First-principles data

Experimentally, MgGa (I41/a) has a volume of 19.16 Å³/atom (diffraction). vdW-DF-cx gives MgGa (space group No. 12) an atomic volume of 20 Å³/atom.
TM gives Ca4NiCu3 (space group No. 25) (remark: doubtful: it includes the strain energy of another functional's geometry) a formation energy per atom of 0.0 eV per atom.